Within GGA-PBEsol, RhPtO4 [Cmmm] (-0.75% uniaxial strain along [010]) is found to have an atomic volume of 10.5 Å^3/atom.

BiO6Pb2Ta [#123] (under 12 GPa pressure) was studied in GGA-PBE, where its lattice constant a equals 4.152 Å, its lattice parameter c equals 8.338 Å, its theoretical density equals 10.40 g/cm^3, its mean NN distance equals 2.200 Å, its shortest center-to-vertex distance in the Bi coordination polyhedron equals 2.076 Å and its maximum distance from Bi to its first-shell neighbors equals 2.247 Å.

Within r²SCAN, ordered Sn0.125Si0.875 [#38] (biaxial ε∥ = +2%, (001) plane) is found to have a min. optical phonon freq. at Γ (imag. as negative) of 73.44 cm-1.

ordered In0.75Al0.25P [#160] ((0001)-plane biaxial strain: +2%, cell clamped out of plane) was studied in PBE+D4, where its calculated bandgap equals 0.88 eV. Experiment gives In0.75Al0.25P (alloy, P63mc) a band gap of 2.05 eV (nanostructure, 300 K, cathodoluminescence).

Within r2SCAN+rVV10, WMoS2Se2 [P-6m2] (remark: without LO-TO splitting) is found to have a highest phonon wavenumber at q = 0 (without LO–TO splitting) of 429 cm-1.

Within r2SCAN+rVV10, SnGe2Sb2S6 [R3m] (remark: doubtful: the reference from which the result counts may be unsound) is found to have an E_form of -0.27 eV/atom.

C2HfSi [#186] was studied in SevenNet-0 (machine-learned potential), where its modulus of rigidity (Hill average) equals 68.29 GPa, its Hill-averaged Young's modulus equals 183.2 GPa, its c11 equals 313.1 GPa, its c12 equals 146.3 GPa, its c13 equals 145.7 GPa and its c33 equals 244.4 GPa.

hexagonal cesium cadmium bromide (+1.8% shear deformation between [11-20] and [1-100]) was studied in GGA-PBEsol, where its mean NN distance equals 2.970 Å, its shortest center-to-vertex distance in the Br coordination polyhedron equals 2.764 Å and its maximum distance from Br to its first-shell neighbors equals 2.774 Å.

ordered Ba0.5Sr0.5Zr0.5Hf0.5O3 [#47] (under 7.5 GPa pressure) was studied in GGA-PBEsol, where its calculated direct gap Eg,dir equals 3.504 eV.

K2Se (potassium selenide) [#225] (lattice parameters set to K2Te values) was studied in LDA (VWN) (remark: doubtful), where its harmonic mean of the directional hole effective masses equals 3.106 m0.

hexagonal sodium bismuthide [#194] was studied in HSEsol, where its calculated bandgap equals 0.22 eV. Measurements on Na3Bi (6-layer polytype, P63/mmc) find a band gap of 0.07 eV (film, 4 layers, 4.5 K, scanning tunnelling spectroscopy).

Within LAK, HfO8V3 [#65] is found to have a magnetic moment per atom of 0.25 Bohr magnetons per atom.

Within MACE-MPA-0 (machine-learned potential), Ag6InSn [#123] is found to have an atomic volume of 19.3 Å^3/atom.

Within GGA-PBEsol, Cu2IrN6Re [#148] (under 16 GPa pressure) is found to have a relative change in volume ΔV/V0 of -5.471 %.

Within PBE+U, Na3Fe2ZnF9 [P4/mmm] is found to have a magnetic moment per atom of 0.00 Bohr magnetons per atom.

Ga6SbPSe4 [C2/m] was studied in GGA-PBE, where its atomic volume equals 21.1 Å^3/atom.